cubic scandium fluoride was studied in r2SCAN meta-GGA, where its total (electronic + ionic) dielectric constant equals 7.
Within r2SCAN meta-GGA, Ir2CuSn (Fm-3m) is found to have a lowest q = 0 optical phonon frequency ν_opt (minus sign if imaginary) of 127.2 cm-1.
Sc4CS3 (I4/mmm) was studied in HSE06 hybrid DFT, where its computed energy band gap equals 0.0 eV.
Within GGA-PBEsol, LiAgIn2Se2S2 (C2, no. 5) (remark: doubtful) is found to have a total (electronic + ionic) dielectric constant of 10.
BaZn3Al4 (P4/mmm, no. 123) was studied in DFT-LDA, where its density of states N(E) averaged over approximately E_F ± 0.2 eV equals 0.345 states/eV per atom.
Within GGA-PBEsol, Ca2ZrFeO6 (Fm-3m, no. 225) (remark: doubtful) is found to have a lowest q = 0 optical phonon frequency ν_opt (minus sign if imaginary) of -194.0 cm-1.
HfSn2PtS8 (C2/m, no. 12) (-3% (100) biaxial strain) was studied in GLLB-SC, where its computed direct gap E_g,dir equals 1.413 eV.
wurtzite cadmium telluride (+2% (11-20) biaxial strain) was studied in GGA-PBEsol, where its average volume per atom equals 35 Å^3/atom. In the lab, unstrained CdTe (F-43m) shows a volume of 34.01 Å³/atom (diffraction).
Ca2Au3Ga (Pmm2, no. 25) was studied in GGA-PBEsol, where its lowest q = 0 optical phonon frequency ν_opt (minus sign if imaginary) equals 48.55 cm-1.
LaRh2Zn3 (P6/mmm, no. 191) was studied in GGA-PBEsol, where its average volume per atom equals 17 Å^3/atom.
V4ZnAlN2 (P-6m2, no. 187) was studied in PBEsol+DMFT, where its largest lasting magnetic moment of any d shell in the paramagnetic regime equals 0.237 μB, its largest equal-time local magnetic moment of any d shell equals 1.873 μB and its mass enhancement factor equals 1.329.
Ag4In3GaO8 (P-3m1, no. 164) was studied in PBE0-1/3, where its computed energy band gap equals 3.1 eV.
Within GGA-PBEsol, Al5P4Sb (I-4) is found to have a total (electronic + ionic) dielectric constant of 11.
Within r2SCAN meta-GGA, LaNi (C2/m, no. 12) is found to have a computed energy band gap of 0.0 eV. In the lab, LaNi (Cmcm) shows a band gap of 0 eV (a metal, no gap).
Within r2SCAN meta-GGA, geikielite (magnesium titanate) (+3% (11-20) biaxial strain) is found to have a total (electronic + ionic) dielectric constant of 20. Measurements on unstrained MgTiO3 (R-3) find a static permittivity of 17.
Within r2SCAN meta-GGA, Nb6CN5 (P-31m, no. 162) is found to have an enthalpy of formation of -1.2 eV/atom.